DFT results

Hg<sub>2</sub>AsI<sub>2</sub> (P-1, #2) was studied in PET-OMat-S+D3(BJ) (machine-learned potential), where its bulk modulus equals 16 GPa. In the lab, GaSe (P-6m2) shows a band gap of 1.99 eV (micro-photoluminescence peak at room temperature). Within HSE06+D3(BJ), γ′-gallium(II) selenide (R-3m, #166) is found to have a computed band gap of 1.69 eV.